How well do first-principles methods describe double perovskite Tb2NiMnO6?

Highest zone-center phonon (calculated without LO-TO splitting). Calculations give 649 cm⁻¹ with r2SCAN+U. Experiment gives 645 cm⁻¹ (polycrystal, Raman scattering).